DFT results

PBEsol run on tetragonal barium tritelluride (P4̄2₁m, #113) finished: volume = 33 Å³/atom
r2SCAN run on trigonal N₈Ti₇W (P3̄m1, #164), neutral point defect Oᵢ, 32-atom host supercell finished: density of states within about 0.4 eV of the Fermi level = 0.424 states/eV per atom
PBE+D3(BJ) run on monoclinic AsGa₆P₂Sb₃ (Pm, #6), neutral point defect Ga_P (site 1 of 2), 24-site supercell, all Δμ = 0 relative to the elemental phases (remark: doubtful: it includes the strain energy of another functional's geometry) finished: defect formation energy = 1.4 eV
PBEsol run on HgCdTe2 (Fdd2) finished: lattice constant a = 9.205 Å, lattice constant b = 9.209 Å, lattice constant c = 13.00 Å, density = 6.848 g/cm³, mean distance to the nearest neighbour = 2.815 Å, mean distance from Hg to its 4 nearest neighbours = 2.821 Å
PBEsol run on Pt2Al3, (10-10) film, about 11 Å thick, with Si for the outermost Al finished: density of states within about 0.2 eV of the Fermi level = 0.324 states/eV per atom
SevenNet-0+D3(BJ) (machine-learned potential) run on AuAlSe2 (Pmn21), sheet, 2 layers finished: cleavage energy = 0.5 J/m2
PBE+D3(BJ) run on orthorhombic vanadium(III) oxybromide (Pmmn, #59) finished: volume = 18 Å³/atom; vs observed: volume 17.92 Å³/atom (diffraction)
PBE run on monoclinic Ge₄Mg₃Te₁₂Zn (Pm, #6) (remark: doubtful: it includes the strain energy of another functional's geometry) finished: energy of formation = -0.2 eV/atom
EAM (force field) run on tetragonal CoCuNi (I4mm, #107) finished: elastic constant C44 = 104.3 GPa, Poisson's ratio (Hill average) = 0.304, longitudinal speed of sound in a polycrystal = 5.316 km/s, transverse speed of sound in a polycrystal = 2.820 km/s, elastic Debye temperature = 418.6 K
PBEsol run on orthorhombic CoFe (100) surface (Cmmm, #65), thickness t = 5.6 Å finished: density of states within about 0.2 eV of the Fermi level = 1.156 states/eV per atom, spin polarisation near the Fermi level = -60.50 %, largest spin moment on one atom = 2.894 μB
PBE run on monoclinic GeNbSi₃W (Pm, #6), neutral point defect V_Nb (next to 2 Ge and 8 Si), 24-site supercell, all Δμ = 0 relative to the elemental phases (remark: doubtful: it includes the strain energy of another functional's geometry) finished: defect formation energy = 3.4 eV
PBEsol run on hexagonal potassium phosphide (0001) surface (P6₃/mmc, #194), thickness t = 5.1 Å finished: electron affinity = 1.8 eV